First-principles data

| Formula | Space group | Case | experiment | Functional | Remark | Calculated E$_{gap}$ [eV] |
|---|---|---|---|---|---|---|
| AgAl3As2Te2 | P-4m2 | +0.8% biaxial strain in the (100) plane | - | DFT-HSE06 | - | 1.6 |
| Al2 Ni1 Rh1 | Fm$\bar{3}$m | - | - | BEEF-vdW | - | 0.0 |
| Cl7 Rb1 Sc2 | Cmmm | - | - | DFT-PBEsol | - | 2.5 |
| Sb2 Sn2 Te5 | P$\bar{3}$m1 | - | - | r²SCAN+rVV10 | - | 0.3 |
| galena (PbS) | Fm-3m | -2% biaxial strain in the (111) plane | unstrained PbS (galena, Fm-3m): band gap 0.4 eV | DFT-r2SCAN | - | 0.3 |
| N2 Sc3 | R$\bar{3}$m | - | - | DFT (LDA) | - | 0.0 |
| Cd1 Ni4 Yb1 | F$\bar{4}$3m | -2% biaxial strain in the (111) plane | - | HISS | - | 0.0 |
| CdGa$_{2}$S$_{4}$ (cadmium gallium sulfide) | P$\bar{4}$2m | - | CdGa2S4 (defect chalcopyrite, I-4): band gap 3.44 eV (298 K) | HSE03 | - | 2.6 |
| Hf4SnPbAs6 | I-42m | +1.6% biaxial strain in the (100) plane, other dimensions held | - | DFT-HSE06 | - | 0.0 |
| ceria (ceric oxide) | Fm$\bar{3}$m | +2% biaxial strain in the (001) plane, other dimensions held | unstrained CeO2 (fluorite, Fm-3m): band gap 3.23 eV (diffuse reflectance) | DD-r²SCANH | - | 3.0 |
| Ag2ZnSnS4 | I-42m | +1% biaxial strain in the (001) plane | - | GW (G0W0 from r²SCAN) | - | 1.3 |
| ordered Sn$_{0.25}$Ge$_{0.75}$ | R3m | +1% biaxial strain in the (0001) plane, other dimensions held | - | vdW-DF3-opt2 | - | 0.0 |
| BeHgS2 | P-4m2 | - | - | DD-RSH-CAM | - | 2.3 |
| Be3 Fe1 | P4/mmm | - | - | rev-vdW-DF2 | not the ground state | 0.0 |
| Br1 Ca4 Cl3 Se2 | Cm | - | - | HISS | - | 4.8 |
| Ag1 H6 Rh1 Tl2 | P$\bar{3}$m1 | - | - | GW (G0W0 from HSE06) | - | 2.9 |